Computed values

rhombohedral Na3MoO3F3 [R3, No. 146], ε_biax = -1.5% in the (0001) plane by r2SCAN+D3(BJ)-ATM -> average high-frequency dielectric constant 2.466, isotropically averaged refractive index n(λ → ∞) 1.570, extraordinary minus ordinary refractive index -0.092
monoclinic La3Lu3Bi2O6 [Cm, No. 8] by DD-RSH-CAM+SOC -> calculated E_gap 0.56 eV
tetragonal SrRu2Si2 [I4/mmm, No. 139] by PET-OMAD-S (machine-learned potential) -> min. optical phonon freq. at Γ (imag. as negative) 132.8 cm⁻¹
SrLaIr4 [F-43m] by r2SCAN -> min. optical phonon freq. at Γ (imag. as negative) 56.26 cm⁻¹
tetragonal Ru2NiAl3 [P4/mmm, No. 123], lattice fixed to that of Ru2RhAl3 by MS-PBEl -> near-Fermi-level density of states (DOS, window half-width ≈ 0.2 eV) 0.523 states/eV per atom
monoclinic HfSi4C3Ge2 [Cm, No. 8] by PET-OMAD-S (machine-learned potential) (remark: without LO-TO splitting) -> highest phonon wavenumber at q = 0 (without LO–TO splitting) 830 cm⁻¹
tetragonal Pd8Te [I4/mmm, No. 139], uniaxially strained by -2% along [001] by HSE06 -> calculated E_gap 0.00 eV
beta-V2O5 [P2_1/m, No. 11] by optB88-vdW -> atomic volume 11.5 Å³/atom; vs measured: V2O5 (Pmmn): volume 12.80 Å³/atom (292 K, diffraction)
GaAlP2 [P-4m2], -2.4% biaxial strain in the (110) plane by r2SCAN (remark: without LO-TO splitting) -> highest phonon wavenumber at q = 0 (without LO–TO splitting) 470 cm⁻¹
tetragonal ZrS [P4/nmm, No. 129], ε_biax = -0.8% in the (110) plane by PBEsol -> calculated E_gap 0.00 eV; vs measured: unstrained ZrS (NaCl type, Fm-3m): band gap 0 eV (a metal, no gap)
TiV2TaSi4 [Pmm2] by vdW-DF2 -> atomic volume 15.3 Å³/atom
Cu2AuBiSe4 [I-42m] by SevenNet-0 (machine-learned potential) -> C44 7.92 GPa, maximum zone-centre vibrational frequency of the computational cell 172.4 cm⁻¹, ν_VRH 0.444
rhombohedral MgNbN2 [R-3m, No. 166] by r2SCAN+SOC -> near-Fermi-level density of states (DOS, window half-width ≈ 0.4 eV) 0.336 states/eV per atom
TaCo2Ga [Fm-3m], -3.6% biaxial strain in the (001) plane by HSE06 -> atomic volume 12.7 Å³/atom; vs measured: unstrained TaCo2Ga (Fm-3m): volume 12.99 Å³/atom (diffraction)
orthorhombic B2Al2N3As [Cmm2, No. 35] by MS1 -> enthalpy of formation -0.35 eV/atom
rhombohedral Al3B2N5 [R3m, No. 160] by vdW-DF2 (remark: doubtful: it includes the strain energy of another functional's geometry) -> enthalpy of formation -1.31 eV/atom
BaSrSb2O4Cl2 [Amm2] by MACE-MPA-0 (machine-learned potential) -> atomic volume 20.8 Å³/atom
trigonal AuCdAs [P3m1, No. 156] by r2SCAN+rVV10 -> near-Fermi-level density of states (DOS, window half-width ≈ 0.2 eV) 0.354 states/eV per atom, Fermi velocity averaged over the Fermi surface 8.679 10⁵ m/s
Ta3MoO6 [R3] by HSE06 (remark: doubtful: it includes the strain energy of another functional's geometry) -> enthalpy of formation -2.02 eV/atom
rhombohedral BaLaTe2 [R-3m, No. 166] by SevenNet-0 (machine-learned potential) (remark: without LO-TO splitting) -> highest phonon wavenumber at q = 0 (without LO–TO splitting) 98 cm⁻¹
rhombohedral BaBi2Al2O7 [R32, No. 155], ε_biax = +1.5% in the (0001) plane by r2SCAN (remark: without LO-TO splitting) -> highest phonon wavenumber at q = 0 (without LO–TO splitting) 947 cm⁻¹
Mn2FeNi [Pmm2], at 4 GPa by r2SCAN -> unit cell dimension a 2.441 Å, b-axis lattice constant 3.876 Å, c-axis length 4.264 Å, density 9.236 g/cm3, mean nearest-neighbour distance 2.390 Å, d_min(Ni–first shell) 2.394 Å
PbCdSn2Te4 [P2/m] by BEEF-vdW (remark: without LO-TO splitting) -> highest phonon wavenumber at q = 0 (without LO–TO splitting) 108 cm⁻¹
tetragonal CdAg [I4_1/amd, No. 141] by HSE06 (remark: doubtful) -> Fermi velocity averaged over the Fermi surface 14.05 10⁵ m/s
tetragonal Sr4GeS5 [I4, No. 79] by HSE06 -> unit cell dimension a 9.401 Å, c-axis length 5.999 Å, density 3.654 g/cm3, mean nearest-neighbour distance 2.823 Å, d_min(S–first shell) 2.355 Å, distance from S to its farthest first-shell neighbor 3.048 Å
tetragonal NbAu4 [I4/m, No. 87], uniaxially strained by -1.6% along [001] by PET-OMat-S (machine-learned potential) -> min. optical phonon freq. at Γ (imag. as negative) 68.84 cm⁻¹
monoclinic LaInGe [C2/m, No. 12] by r2SCAN -> EPC constant λ 0.394, electron mean free path at 300 K 7.028 nm
VB3 [R-3m] by PET-OMat-S (machine-learned potential) (remark: without LO-TO splitting) -> highest phonon wavenumber at q = 0 (without LO–TO splitting) 953 cm⁻¹
Ta2Ti2GeSi [P4mm] by MACE-MPA-0 (machine-learned potential) -> atomic volume 15.7 Å³/atom
monoclinic Ba2SrPbPt2O6 [Cm, No. 8] by PBEsol -> enthalpy of formation -1.74 eV/atom
orthorhombic MgCu [Cmcm, No. 63] by LDA -> near-Fermi-level density of states (DOS, window half-width ≈ 0.2 eV) 0.327 states/eV per atom, Fermi velocity averaged over the Fermi surface 9.515 10⁵ m/s
tetragonal NbRh [P4/mmm, No. 123], ε_biax = +1.6% in the (100) plane by BEEF-vdW -> min. optical phonon freq. at Γ (imag. as negative) 141.5 cm⁻¹